First-principles data

Task: estimate the PET-OMat-S (machine-learned potential) result for SnC8Si (P1) (P1 order with 80% unlike pairs).
Answer: Voigt–Reuss–Hill shear modulus 199.6 GPa, Hill Young's modulus EH 474.1 GPa, highest phonon frequency at q = 0 for the cell used in the calculation 1110 cm-1 and total energy with respect to the Cm-ordered phase 27.08 meV/atom

Q: What does r2SCAN give for KH (Fm-3m)?
A: The Voigt–Reuss–Hill shear modulus is 11.24 GPa, the Hill Young's modulus EH is 26.85 GPa, the elastic tensor component C11 is 32.44 GPa, the elastic tensor component C12 is 5.79 GPa and the elastic tensor component C44 is 10.02 GPa.

Q: What does PET-OMat-S (machine-learned potential) give for the lanthanum manganese chromium germanide LaMnCrGe2 (I-4m2) (remark: not the ground state)?
A: The Voigt–Reuss–Hill shear modulus is 52.61 GPa, the Hill Young's modulus EH is 128.4 GPa, the elastic tensor component C11 is 130.3 GPa, the elastic tensor component C12 is 41.67 GPa, the elastic tensor component C13 is 55.29 GPa and the elastic tensor component C33 is 124.4 GPa.

Q: What does SevenNet-0 (machine-learned potential) give for TiTaWCo9 intermetallic (P4mm)?
A: The Voigt–Reuss–Hill shear modulus is 61.84 GPa, the Hill Young's modulus EH is 168.9 GPa, the elastic tensor component C11 is 265.2 GPa, the elastic tensor component C12 is 190.6 GPa, the elastic tensor component C13 is 186.5 GPa and the elastic tensor component C33 is 237.6 GPa.

Q: What does PBE give for ZrSiN2O (Cc)?
A: The Voigt–Reuss–Hill shear modulus is 47.96 GPa, the Hill Young's modulus EH is 127.7 GPa, the VRH Poisson's ratio is 0.331, the vL (polycrystal) is 7.402 km/s, the aggregate shear-wave velocity VS is 3.720 km/s and the Debye temperature derived from elastic moduli is 496.6 K.

Task: estimate the SevenNet-l3i5 (machine-learned potential) result for ScAl3O6 (R3).
Answer: Voigt–Reuss–Hill shear modulus 111.5 GPa, Hill Young's modulus EH 284.1 GPa, elastic tensor component C11 386.0 GPa, elastic tensor component C12 162.3 GPa, elastic tensor component C13 112.3 GPa and elastic tensor component C33 345.7 GPa

Q: What does PET-MAD-S 1.6 (machine-learned potential) give for Zr4Hf4C3N5 (Cm)?
A: The Voigt–Reuss–Hill shear modulus is 153.5 GPa, the Hill Young's modulus EH is 370.1 GPa, the VRH Poisson's ratio is 0.205, the vL (polycrystal) is 6.420 km/s, the aggregate shear-wave velocity VS is 3.910 km/s and the Debye temperature derived from elastic moduli is 557.9 K.

Task: estimate the PET-OMAD-S (machine-learned potential) result for PbCdSSe (R3m).
Answer: Voigt–Reuss–Hill shear modulus 24.56 GPa, Hill Young's modulus EH 65.16 GPa, elastic tensor component C11 92.23 GPa, elastic tensor component C12 47.82 GPa, elastic tensor component C13 47.98 GPa and elastic tensor component C33 91.30 GPa

Q: What does PBEsol give for rock-salt PbSe (Fm-3m)?
A: The Voigt–Reuss–Hill shear modulus is 30.46 GPa, the Hill Young's modulus EH is 76.94 GPa, the elastic tensor component C11 is 139.1 GPa, the elastic tensor component C12 is 11.54 GPa and the elastic tensor component C44 is 17.65 GPa.
Measurements on it find a shear modulus of 25.9 GPa (clausthalite), a Young's modulus of 65.2 GPa (300 K, ultrasonic pulse-echo), a C11 of 123.7 GPa (rock salt, 298 K), a C12 of 19.3 GPa (rock salt, 298 K) and a C44 of 15.9 GPa (300 K).

Task: estimate the EAM (force field) result for Mo2Ni intermetallic (Fm-3m) (remark: doubtful: the cell is unstable against strain in DFT).
Answer: Voigt–Reuss–Hill shear modulus 36.30 GPa, Hill Young's modulus EH 100.6 GPa, elastic tensor component C11 204.9 GPa, elastic tensor component C12 118.6 GPa, elastic tensor component C44 32.31 GPa and VRH Poisson's ratio 0.386

Q: What does PET-MAD-S 1.6 (machine-learned potential) give for InBPAs (P-4m2)?
A: The Voigt–Reuss–Hill shear modulus is 47.75 GPa, the Hill Young's modulus EH is 122.2 GPa, the elastic tensor component C11 is 142.5 GPa, the elastic tensor component C12 is 55.75 GPa, the elastic tensor component C13 is 67.11 GPa and the elastic tensor component C33 is 174.9 GPa.

Task: estimate the MACE-MPA-0 (machine-learned potential) result for Hg3CdSeTe3 (Pmm2).
Answer: Voigt–Reuss–Hill shear modulus 13.75 GPa, Hill Young's modulus EH 36.56 GPa, VRH Poisson's ratio 0.330, vL (polycrystal) 2.799 km/s, aggregate shear-wave velocity VS 1.411 km/s and Debye temperature derived from elastic moduli 143.5 K

Task: estimate the PBE+D3(BJ) result for cubic ZnS.
Answer: Voigt–Reuss–Hill shear modulus 33.02 GPa, Hill Young's modulus EH 86.56 GPa, elastic tensor component C11 102.5 GPa, elastic tensor component C12 63.07 GPa and elastic tensor component C44 46.64 GPa
Experiment gives ZnS (F-43m) a shear modulus of 33 GPa (cubic, polycrystal, 293 K), a Young's modulus of 75 GPa (zincblende), a C11 of 104 GPa (cubic, single crystal), a C12 of 65 GPa (cubic, single crystal) and a C44 of 46.13 GPa (sphalerite, 298 K).

Task: estimate the MACE-MPA-0 (machine-learned potential) result for the zirconium titanium chromium nitride ZrTi3CrN5 (I4mm).
Answer: Voigt–Reuss–Hill shear modulus 124.2 GPa, Hill Young's modulus EH 318.4 GPa, elastic tensor component C11 423.1 GPa, elastic tensor component C12 197.4 GPa, elastic tensor component C13 126.7 GPa and elastic tensor component C33 445.6 GPa

Q: What does PBEsol give for the calcium strontium tin oxide CaSrSn2O6 (Fm-3m)?
A: The Voigt–Reuss–Hill shear modulus is 91.71 GPa, the Hill Young's modulus EH is 231.1 GPa, the energy difference ΔE with respect to the P4/mmm phase is 1.15 meV/atom, the VRH Poisson's ratio is 0.260 and the vL (polycrystal) is 6.974 km/s.

Q: What does SevenNet-0 (machine-learned potential) give for the tantalum tungsten molybdenum phosphide TaWMoP3 (R3)?
A: The Voigt–Reuss–Hill shear modulus is 64.82 GPa, the Hill Young's modulus EH is 176.8 GPa, the elastic tensor component C11 is 255.2 GPa, the elastic tensor component C12 is 158.6 GPa, the elastic tensor component C13 is 208.3 GPa and the elastic tensor component C33 is 368.7 GPa.